Computed values

Crystal	Symmetry	System	Theory	Remark	Result	lab value
AcLiPb2Se4	I4/mmm, No. 139	-	SevenNet-l3i5 (machine-learned potential)	-	elastic stiffness c44 14.10 GPa; Hill-averaged Poisson ratio 0.271; polycrystalline P-wave velocity 3.130 km s⁻¹; speed of sound (shear waves, polycrystal) 1.756 km s⁻¹; Debye temperature from elastic constants 188.9 K	-
AgK2Sb	Cmcm, No. 63	uniaxial strain ε = -2.25% along [100]	B3PW91	-	computed lowest direct band-gap energy E_dir 2.377 eV; energy relative to the unstrained structure 2.114 meV atom⁻¹; tension-positive uniaxial stress -0.852 GPa	-
ZrTi3Si2Ge2	Pm	-	r2SCAN+D3(BJ)	-	mean density of states in a window of roughly ±0.2 eV centred on EF 0.349 states/eV per atom	-
S3SnSr	C2/m, No. 12	-	HSEsol	-	lowest zone-center optical phonon frequency (negative if imaginary) -49.73 1/cm	-
MgScSi2	P4/mmm, No. 123	-	PBEsol	-	direction-averaged ρλ 9.073 10⁻¹⁶ Ω m²; in-plane ρλ product 8.174 10⁻¹⁶ Ω m²; c-axis resistivity scaling figure of merit (ρ0λ) 11.63 10⁻¹⁶ Ω m²; Hill-averaged Poisson ratio 0.293; polycrystalline P-wave velocity 6.614 km s⁻¹; speed of sound (shear waves, polycrystal) 3.581 km s⁻¹	-
Ti7TaC4	R3m	-	GFN1-xTB (tight binding)	-	V/N 11.9 Å^3/atom	-
beta-O5V2	-	ε_biax = +2.4% in the (001) plane	SCAN+rVV10	-	V/N 11.4 Å^3/atom	unstrained O5V2 (Pmmn): volume 12.80 Å³/atom (292 K, diffraction)
CaMo2O5	P21/m	-	PBEsol+DMFT	-	maximum long-time d-shell magnetic moment in the paramagnetic phase 0.153 μB; largest instantaneous d-shell magnetic moment 1.606 μB; quasiparticle mass enhancement factor m*/mb 1.105	-
As4BeGeSiZn	I-4, No. 82	-	PBEsol	-	elastic stiffness c13 52.16 GPa; elastic stiffness c33 120.6 GPa; elastic stiffness c44 60.64 GPa; Hill-averaged Poisson ratio 0.236; polycrystalline P-wave velocity 5.371 km s⁻¹; speed of sound (shear waves, polycrystal) 3.157 km s⁻¹	-
Cd2Sn3O8	C2/m	-	r2SCAN	-	lowest zone-center optical phonon frequency (negative if imaginary) 95.11 1/cm; mean clamped-ion dielectric constant 3.967; directionally averaged long-wavelength refractive index 1.992	-
TiFe4Au	F-43m	-	EAM (force field)	-	compression modulus 191 GPa	-
Rb3KPo2	P-4m2	-	PBEsol	-	electron band mass 0.25 m0	-
Ag4S3	I41/amd	-	LDA	-	mean density of states in a window of roughly ±0.4 eV centred on EF 0.388 states/eV per atom	-
AsLaSc	P4/nmm, No. 129	-	MACE-MPA-0 (machine-learned potential)	-	lowest zone-center optical phonon frequency (negative if imaginary) 61.56 1/cm	-
HfPtZr	P4/nmm, No. 129	in the unit cell of ZrTiPt	HSE06	-	computed band gap 0.00 eV	-
Cd3GeN	Pm-3m, No. 221	-	PBEsol	-	Hill-averaged Poisson ratio 0.431; polycrystalline P-wave velocity 3.595 km s⁻¹; speed of sound (shear waves, polycrystal) 1.249 km s⁻¹; Debye temperature from elastic constants 159.9 K	-
Au3Ba2Si	Pmm2, No. 25	-	r2SCAN	-	V/N 27.9 Å^3/atom	-
CaZrTiPt2	I-4m2	-	r2SCAN+SOC	-	V/N 21.6 Å^3/atom	-
Cu3Sn	P63/mmc, No. 194	under biaxial strain of +2% in the (0001) plane, other dimensions fixed	r2SCAN	-	computed band gap 0.00 eV	unstrained Cu3Sn (phase not stated): band gap 0 eV (a metal, no gap)
ordered Sr0.5Ca1.5Ga	P4mm, No. 99	-	PBEsol	-	room-temperature resistivity 35.0 μΩ·cm	-
Ag2CaSSiTe3	Cm, No. 8	-	r2SCAN+rVV10	-	mh* (harmonic average over directions) 0.483 m0	-
HfSiC2	P63mc	-	PBEsol	-	compression modulus 171 GPa	-
AlCsS2	C2/c, No. 15	-	MACE-MPA-0 (machine-learned potential)	-	E_form -1.35 eV atom⁻¹	-
BiIS	P3m1, No. 156	-	QSGW	-	computed lowest direct band-gap energy E_dir 3.227 eV	BiIS (Pnma): smallest direct gap 1.63 eV (room-temperature photoluminescence peak)
AgAlAu2	R-3m, No. 166	-	MACE-MPA-0 (machine-learned potential)	without LO-TO splitting	highest phonon wavenumber at q = 0 (without LO–TO splitting) 290 1/cm	-
ordered Mg0.4Hg0.6S0.2Te0.8	R3m, No. 160	-	r2SCAN	-	V/N 32.8 Å^3/atom	-
Ag2CdSSe3Si	Cm, No. 8	-	BEEF-vdW	-	E_form -0.38 eV atom⁻¹	-
SrRuCoAs2	I-4m2	-	HSE06	-	computed band gap 0.00 eV	-
FeSSe	Pmn21, No. 31	shear strain of +0.75% between the [010] and [001] directions	RS-DDH	-	computed lowest direct band-gap energy E_dir 1.678 eV	-
Ba2CrSbSO5	I4mm	-	HSE06	-	E_form -1.96 eV atom⁻¹	-
Na2RbSe4Ta	I-42m, No. 121	pressure: 2 GPa	optB88-vdW	-	computed band gap 1.94 eV	-
Fr2H3K	I4/mmm, No. 139	-	PET-MAD-S 1.6 (machine-learned potential)	-	lowest zone-center optical phonon frequency (negative if imaginary) 28.33 1/cm	-